DFT results

- Zr2PdCu intermetallic (P4/mmm, No. 123), +1% uniaxial strain along [110]: PBEsol volume per atom 17.5 Å³/atom
- Fe2Pt5Zn intermetallic (I4/mmm, No. 139), spins alternating (100) planes: PBEsol volume per atom 14.0 Å³/atom
- OsRuRh8 intermetallic (P2/m, No. 10): r2SCAN volume per atom 13.7 Å³/atom
- PSeV (Immm, No. 71), +1.5% biaxial strain in the (001) plane: r2SCAN volume per atom 15.8 Å³/atom
- Cd2SSe2Zn (Cmc21, No. 36): r2SCAN volume per atom 25.4 Å³/atom
- Heusler MnCo2Si (Fm-3m): TM volume per atom 10.8 Å³/atom [measured: volume = 11.09 Å³/atom (diffraction)]
- Cs3SO4F (P-43m): r2SCAN volume per atom 23.2 Å³/atom
- Ni2AgCu5 intermetallic (C2/m, No. 12), +2% uniaxial strain along [001]: PET-OMat-S (machine-learned potential) volume per atom 12.3 Å³/atom